1. Ir₃AgCu₂Al₂ (Pmmm, orthorhombic): LDA mean atomic volume 13.1 Å³ per atom
2. Hf₂ZrSnS₈ (P2, monoclinic): r2SCAN+D3(BJ) mean atomic volume 22.7 Å³ per atom
3. CdSe (cadmium selenide) (Fm3̄m, cubic), +0.75% uniaxial deformation along [001]: MACE-MPA-0 (machine-learned potential) mean atomic volume 23.7 Å³ per atom [expt.: unstrained CdSe (P63mc): volume 28.05 Å³/atom (diffraction)]
4. La₂Ag₃Au (Pmm2, orthorhombic): HSE mean atomic volume 25.1 Å³ per atom
5. MgZn2InGaO6 (Pm), +0.5% biaxial strain in the (001) plane: r²SCAN mean atomic volume 12.0 Å³ per atom
6. V₂Pd (Fmmm, orthorhombic): r²SCAN mean atomic volume 13.8 Å³ per atom
7. NbVTi₄Si₂C₈ (Pm, monoclinic): GGA-PBEsol mean atomic volume 12.1 Å³ per atom
8. TaW₃Ni₂ (Cmmm, orthorhombic): GGA-PBEsol mean atomic volume 14.2 Å³ per atom
9. Zn₆S₅Te (C2, monoclinic): PET-OMat-S+D3(BJ) (machine-learned potential) mean atomic volume 20.7 Å³ per atom
10. Ti₃MoC₄ (R3̄m, rhombohedral): BEEF-vdW mean atomic volume 10.2 Å³ per atom
11. K₂AgAuTe₂ (C2/m, monoclinic): r²SCAN mean atomic volume 34.9 Å³ per atom
12. Ge₂MnReO₆ (Fm3̄m, cubic): CHGNet 0.3.0 (machine-learned potential) mean atomic volume 12.4 Å³ per atom
13. LiIr₂AgO₆ (R3, rhombohedral), +1% uniaxial deformation along [112̄0]: GGA-PBEsol mean atomic volume 10.6 Å³ per atom
14. Sn3Ge7C2 (Cm): PET-OMAD-S (machine-learned potential) (remark: doubtful: it relaxed to a cell whose proportions differ from the given one's by over 8%) mean atomic volume 20.4 Å³ per atom
15. NiAgPd₂In₂ (P3m1, trigonal), -1% (112̄0) biaxial strain: GGA-PBEsol mean atomic volume 15.7 Å³ per atom
16. Ba3WO6 (Fm-3m), at 10 GPa: r²SCAN mean atomic volume 16.1 Å³ per atom